r²SCAN+rVV10 run on TlSbO4 [I41md] finished: theoretical band gap = 0.10 eV
r²SCAN+rVV10 run on GaZnSbTe [R3m] finished: volume = 28.3 Å³ per atom
r²SCAN+U run on Cr2HF7 [Aem2] finished: theoretical least direct gap = 3.46 eV
r2SCAN run on Sn3Ru4Gd [Im-3m] (remark: the magnetic order is undecided) finished: net magnetic moment = 0.88 μB per atom
r2SCAN run on PdBa2Si2O7 [P-421m] finished: density = 4.73 g/cm³, cohesive energy = 5.75 eV/atom
r2SCAN run on UCuO4 [P21/c] finished: theoretical band gap = 1.19 eV
r2SCAN run on CuTaS3 [Cm], no spin finished: formation energy = -0.89 eV per atom
PBE run on PtPdNi2 [I4/mmm] finished: formation energy = -0.04 eV per atom
HSE06+D3 run on PtPdI4 [C2/c] finished: volume = 30.2 Å³ per atom
r²SCAN+U run on CrSb3O6 [C2] (remark: the magnetic order is undecided) finished: net magnetic moment = 0.00 μB per atom
HSE06 run on Sn2InRbSe6 [P1] finished: theoretical band gap = 2.21 eV
r²SCAN+rVV10 run on ThNdGeP [I41md] finished: volume = 26.6 Å³ per atom
r²SCANh run on NbLi3S4 [I-42m] finished: net magnetic moment = 0.00 μB per atom
r2SCAN run on Mn2Ba2RaO8 [R-3m] finished: theoretical least direct gap = 1.99 eV
r2SCAN run on Mo4LaB4 [P42/n] finished: density = 7.55 g/cm³, energy above competing phases = 183 meV/atom, cohesive energy = 5.97 eV/atom, states at Fermi level = 0.61 per eV per atom
r2SCAN run on LiFeAs [P4/nmm] finished: density = 4.84 g/cm³, cohesive energy = 3.53 eV/atom
PBE run on Ta2N [P-31m], spin polarisation off finished: density = 15.45 g/cm³, cohesive energy = 8.10 eV/atom, states at Fermi level = 0.32 per eV per atom [lab value: Ta2N (P63/mmc): cohesive energy = 7.98 eV per atom (atomization enthalpy at 298 K, thermochemical cycle); Ta2N (hexagonal): density = 15.8 g/cm³]
r²SCAN+rVV10 run on RhNaS2 [P63/mmc] finished: volume = 17.7 Å³ per atom
r2SCAN run on FeLi2Cs2O4 [C2/m] finished: formation energy = -1.69 eV per atom
HSE06 run on SnCdCa [P-62m] finished: theoretical band gap = 0.00 eV
r²SCAN+D4 run on Mo2TeBr5 [C2/m], spin polarisation off finished: density = 5.51 g/cm³, states at Fermi level = 0.394 per eV per atom
r2SCAN run on NaBrF6 [R-3] finished: volume = 14.5 Å³ per atom
r²SCAN+D4 run on Lu(OH)2Br [P21/m] finished: exfoliation energy = 33.0 meV/Å², depth of a free layer's highest filled level below the vacuum's = 6.82 eV, net moment of a free layer = 0 μB per nm², theoretical excess of a free layer's least direct gap over its band gap = 0.00 eV, theoretical excess of a free layer's band gap over the crystal's = -0.56 eV
r2SCAN run on Zn2CuRh [Fm-3m] finished: volume = 12.9 Å³ per atom
r²SCAN+rVV10 run on SnCsCl3 [Pnma], spin polarisation off finished: volume = 33.4 Å³ per atom [lab value: SnCsCl3 (Pm-3m): volume = 33.35 Å³/atom (diffraction)]
r²SCANh run on Lu2Hf4O11 [Cm], no spin finished: theoretical least direct gap = 6.00 eV, density = 10.28 g/cm³
r²SCAN+U run on ordered K0.5Na0.5NiO2 [C2/m] finished: formation energy = -1.28 eV per atom
r2SCAN run on Tl3Al2F9·2H2O [C2] finished: net magnetic moment = 0.00 μB per atom
r2SCAN run on Ba2Ac3As4 [P-3m1] finished: density = 5.84 g/cm³, energy above competing phases = 16 meV/atom, cohesive energy = 4.45 eV/atom, states at Fermi level = 0.23 per eV per atom
PBE run on Ru3MnC [Pm-3m] finished: density = 9.56 g/cm³, energy above competing phases = 207 meV/atom, cohesive energy = 6.22 eV/atom, states at Fermi level = 0.68 per eV per atom
r2SCAN run on Ba3SrCa2W2O12 [P1] finished: density = 6.48 g/cm³, energy above competing phases = 8 meV/atom, cohesive energy = 6.17 eV/atom
r²SCAN+U run on MnCs2F5 [P4/mmm] finished: density = 3.97 g/cm³, energy above competing phases = -29 meV/atom